Calculated properties

PET-MAD-S 1.6 (machine-learned potential) predicts that rhombohedral NaLiSn2Cl6 (No. 146) has a volume of 28.2 Å³ per atom.
DFT (r2SCAN) predicts that CuSn4 (Ccce) (-1% uniaxial strain along [010]) has a density of states within about 0.2 eV of the Fermi level of 0.395 states/eV per atom and a uniaxial stress, positive in tension of -0.972 GPa.
r2SCAN+D3(BJ)-ATM gives rhombohedral Sr3W2O9 (No. 166) (at the lattice parameters of Ba3W2O9) a computed band gap of 2.89 eV.
r2SCAN+SOC gives Cu6ZnGa (P-6m2) a volume of 12.0 Å³ per atom.
DFT (LDA) predicts that B11 TiAu (No. 129) (+2.4% uniaxial strain parallel to [001]) has a computed band gap of 0.00 eV.
DFT (r2SCAN) predicts that rhombohedral AlBAs2 (No. 160) (under 10 GPa) has a change in volume of -8.617 %.
rVV10 predicts that triclinic HfZrTiTe3S3 (No. 1) has a density of states within about 0.4 eV of the Fermi level of 0.330 states/eV per atom, a highest zone-centre vibration of the computed cell of 296.4 cm⁻¹ and an energy of mixing from HfZrTiS6 and HfZrTiTe6 in the R3 structure of 11.44 meV/atom.
HSE06+D3(BJ) predicts that trigonal NbMo3S2Se6 (No. 156) has a volume of 18.6 Å³ per atom.
DFT (r2SCAN) gives tetragonal Ta3WV4Ge4 (No. 107) a volume of 15.0 Å³ per atom.
SevenNet-l3i5 (machine-learned potential) gives Na3Hg2In3Te8 (P-4) an energy of formation of -0.49 eV per atom.
DFT (LDA) gives SrBeSbH (P3m1) (remark: without LO-TO splitting) a top optical phonon of 1487 cm⁻¹.
PBEsol+SOC predicts that rhombohedral Zr2MnZn3 (No. 166) has a net moment of 0.00 μB per atom.
DFT (r2SCAN) gives tetragonal KGaTe2 (No. 122) an energy of formation of -0.81 eV per atom.
DFT (PBEsol) gives K2Ca2I5Br (Amm2) a computed band gap of 3.46 eV.
DFT (PBEsol) gives rhombohedral InAlPAs (No. 160) (under 3 GPa) a volume of 23.1 Å³ per atom.
DFT (LDA) predicts that tetragonal CsLiCdS2 (No. 119) (remark: doubtful: it includes the strain energy of another functional's geometry) has an energy of formation of -1.17 eV per atom.
DFT (PBEsol) gives tetragonal MoNi2Ga (No. 123) (at the lattice parameters of MoNi2Al) a resistivity from phonons at 300 K (in the basal plane) of 16.61 μΩ cm, a resistivity from phonons at 300 K (along c) of 20.76 μΩ cm, an electron-phonon coupling constant λ of 0.511 and an electrons' mean free path at 300 K of 5.054 nm.
DFT (r2SCAN) predicts that monoclinic silver metasilicate (Ag2SiO3) (No. 14) has a lowest optical phonon at the zone centre (negative if imaginary) of 24.16 cm⁻¹.
GFN1-xTB (tight binding) predicts that rhombohedral ordered Sn0.2Si0.3Ge0.5 (No. 160) (under +0.75% shear between [0001] and [1-100]) has an energy relative to the unstrained cell of 0.114 meV/atom and a shear stress of 0.191 GPa.
PET-OMat-S (machine-learned potential) gives cubic TiRuFeGe (No. 216) a volume of 13.2 Å³ per atom.
hybrid DFT (HSE06) predicts that monoclinic VWS2Se2 (No. 8) (remark: doubtful: it includes the strain energy of another functional's geometry) has an energy of formation of -0.79 eV per atom.
MEAM (force field) gives Mn2Fe (C2/c) a lowest optical phonon at the zone centre (negative if imaginary) of 117.2 cm⁻¹.
hybrid DFT (HSE06) predicts that trigonal Ti4S2Se5Te (No. 156) has a density of states within about 0.4 eV of the Fermi level of 0.229 states/eV per atom.
DFT (r2SCAN) gives clausthalite (lead(II) selenide) (-1.2% (110) biaxial strain) a computed band gap of 0.51 eV. Experiment gives unstrained PbSe (Fm-3m) a band gap of 0.27 eV (powder, diffuse reflectance).
BEEF-vdW gives tetragonal Co2NiAl (No. 123) (under 6 GPa) a net moment of 0.71 μB per atom.
hybrid DFT (HSE06) gives trigonal AlBP2 (No. 156) (+1.5% uniaxial strain parallel to [1-100]) a computed band gap of 1.16 eV.
DFT (PBEsol) gives rhombohedral Sr2ZrPbO6 (No. 146) (remark: doubtful) a hole mass (harmonic mean over directions) of 1.823 m_e.
rVV10 predicts that hexagonal HfMoSe2Te2 (No. 187) has a volume of 25.7 Å³ per atom.
rev-vdW-DF2 predicts that orthorhombic Si4C3Ge (No. 25) (+1% (001) biaxial strain) has a density of states within about 0.2 eV of the Fermi level of 0.102 states/eV per atom and a mean in-plane stress, positive in tension of 2.935 GPa.
Stillinger-Weber (force field) gives CdZn2HgSeTe3 (Cm) (+2% biaxial strain in the (001) plane) an energy relative to the unstrained cell of 4.980 meV/atom and a mean in-plane stress, positive in tension of 1.355 GPa.
DFT (PBEsol) predicts that Ag2CdI4 (P-42m) has an energy of formation of -0.53 eV per atom.
DFT (r2SCAN) gives monoclinic Mg2BeS3 (No. 9) (under +1.5% shear between [010] and [001]) a mean distance to the nearest neighbour of 2.232 Å, a shortest distance from S to its first shell of neighbours of 2.124 Å and a longest distance from S to its first shell of neighbours of 2.187 Å.